[DFT-r2SCAN] AuIrSn4 (space group P4/mmm): lattice parameter a = 4.595 Å, length of lattice vector c = 6.583 Å, volumetric mass density = 10.32 g/cm³, mean distance to the closest neighbouring atom = 2.796 Å, average distance from Au to its 8 nearest neighbors = 2.873 Å
[DFT-r2SCAN] Zn2SiO4 (space group Fd-3m): maximum zone-centre phonon frequency ω_max of the modelled cell = 829.4 1/cm
[DFT-HSE06] Se6SnTiZr (space group R3): calculated energy gap = 0.54 eV
[LAK] Au3Bi2CsRb2 (space group R-3m): volume per atom = 38.2 Å³ per atom
[PET-OMAD-S (machine-learned potential)] Lu2Si2O7 (lutetium pyrosilicate) (space group C2/m): modulus of rigidity (Hill average) = 59.91 GPa, Young's modulus (Voigt–Reuss–Hill average) = 157.4 GPa, maximum zone-centre phonon frequency ω_max of the modelled cell = 1082 1/cm, VRH Poisson's ratio = 0.314, longitudinal wave velocity of the polycrystalline aggregate = 5.995 km/s, transverse sound velocity vt of the polycrystalline aggregate = 3.122 km/s; vs experiment: Young's modulus 198 GPa (beta (type C), ceramic, 300 K, nanoindentation)
[DFT-HSE06] Ba3Sb2O8 (space group R-3m): lattice parameter a = 6.107 Å, length of lattice vector c = 21.30 Å, volumetric mass density = 5.675 g/cm³, mean distance to the closest neighbouring atom = 2.039 Å, shortest Sb nearest-neighbour distance = 1.861 Å, maximum first-shell Sb–neighbour separation r_max = 1.874 Å
[PET-OMat-S (machine-learned potential)] ordered Mg0.5Cd0.5S0.5Se0.5 (space group P3m1), pressurized to 8 GPa: lowest optical-branch frequency at the BZ center (negative for an imaginary mode) = 35.93 1/cm
[PET-OMAD-S (machine-learned potential)] NaCl-type strontium sulfide, uniaxial ε_[111] = +1.6%, ε⊥ = 0: elastic strain energy = 1.705 meV atom⁻¹, uniaxial stress σ (positive in tension) = 1.298 GPa
[PET-MAD-S 1.6 (machine-learned potential)] HfSn3S6Se2 (space group R-3m): lowest optical-branch frequency at the BZ center (negative for an imaginary mode) = 55.01 1/cm, average κL at 300 K = 4.828 W/(m K), κ_lat ⊥ c at 300 K = 4.161 W/(m K), c-axis lattice thermal conductivity at 300 K = 6.162 W/(m K), direction-averaged lattice contribution to the thermal conductivity at 300 K with every element isotopically pure = 4.888 W/(m K)
[DFT-PBEsol] Ga2MgN4Pb (space group I-42m): stiffness matrix element C13 = 116.0 GPa, stiffness matrix element C33 = 210.5 GPa, stiffness matrix element C44 = 99.53 GPa, VRH Poisson's ratio = 0.291, longitudinal wave velocity of the polycrystalline aggregate = 5.907 km/s, transverse sound velocity vt of the polycrystalline aggregate = 3.206 km/s
[r²SCAN+D3(BJ)] ordered Al0.5Ga0.5OCl (space group Pmm2), at the lattice parameters of AlInO2Cl2: lowest optical-branch frequency at the BZ center (negative for an imaginary mode) = 105.6 1/cm
[r²SCAN+D3(BJ)-ATM] Cs2Mg2S4Sr (space group C2/m): formation energy from the elements = -1.84 eV/atom